First-principles data

We ran r2SCAN meta-GGA on Fe2TeSeS2 [Pm] (+2% biaxial strain in the (100) plane) and found that its lattice parameter a is 4.776 Å, its lattice parameter b is 3.635 Å, its lattice constant c is 5.852 Å, its ρ$_{calc}$ is 6.272 g/cc, its average distance from each atom to its closest neighbor is 2.336 Å and its shortest Se–neighbor distance in the first coordination shell is 2.389 Å.

We ran HSE06 hybrid DFT on CsLiZrF6 [P312] (-1.5% biaxial strain in the (0001) plane) and found that its lattice parameter a is 5.422 Å, its lattice constant c is 6.593 Å, its ρ$_{calc}$ is 3.413 g/cc, its average distance from each atom to its closest neighbor is 2.127 Å, its shortest Li–neighbor distance in the first coordination shell is 2.048 Å and its d$_{max}$ from Li to its first coordination shell is 2.048 Å.

When monoclinic ZnNbVO$_6$ [Cm] (+1% uniaxial strain along [100]) is calculated with HSE06 hybrid DFT, the lattice parameter a is 9.637 Å, the lattice parameter b is 3.646 Å, the lattice constant c is 6.540 Å, the ρ$_{calc}$ is 4.777 g/cc, the average distance from each atom to its closest neighbor is 1.793 Å and the shortest O–neighbor distance in the first coordination shell is 1.606 Å.

We ran HSE06+D3 on monoclinic C$_6$H$_8$N$_2$O$_2$ [P2$_1$/c] (at 2 GPa) and found that its lattice parameter a is 3.782 Å, its lattice parameter b is 8.688 Å, its lattice constant c is 8.671 Å, its ρ$_{calc}$ is 1.664 g/cc, its average distance from each atom to its closest neighbor is 1.160 Å and its shortest C–neighbor distance in the first coordination shell is 1.082 Å. As measured, C6H8N2O2 (P21/c) has a = 3.997, b = 8.918, c = 8.925 Å (single crystal, 173 K, single-crystal X-ray diffraction, on the paper's own axes).

When ScAgHfS4 [Imma] (-2% uniaxial strain along [010]) is calculated with HSE06 hybrid DFT, the lattice parameter a is 7.534 Å, the lattice parameter b is 7.454 Å, the lattice constant c is 10.86 Å, the ρ$_{calc}$ is 5.006 g/cc, the average distance from each atom to its closest neighbor is 2.518 Å and the shortest Hf–neighbor distance in the first coordination shell is 2.528 Å.

When trigonal HfTiVSe$_6$ [P3m1] is calculated with r2SCAN+D3(BJ), the lattice parameter a is 3.585 Å, the lattice constant c is 18.09 Å, the ρ$_{calc}$ is 6.194 g/cc and the average distance from each atom to its closest neighbor is 2.572 Å.

We ran r2SCAN meta-GGA on CoNi2Si6 [I4/mmm] and found that its lattice parameter a is 3.773 Å, its lattice constant c is 16.06 Å, its ρ$_{calc}$ is 5.009 g/cc and its average distance from each atom to its closest neighbor is 2.300 Å.

We ran r2SCAN+D3(BJ) on monoclinic C$_4$H$_6$ [C2/m] and found that its lattice parameter a is 7.276 Å, its ρ$_{calc}$ is 1.033 g/cc, its average distance from each atom to its closest neighbor is 1.115 Å, its angle β between the conventional lattice vectors a and c is 103.7 deg, its shortest H–neighbor distance in the first coordination shell is 1.091 Å and its d$_{max}$ from H to its first coordination shell is 1.093 Å. Experiment gives C4H6 (C2/m) a = 7.159, b = 6.455, c = 4.078 Å (5 K, high-resolution neutron powder diffraction, on the paper's own axes).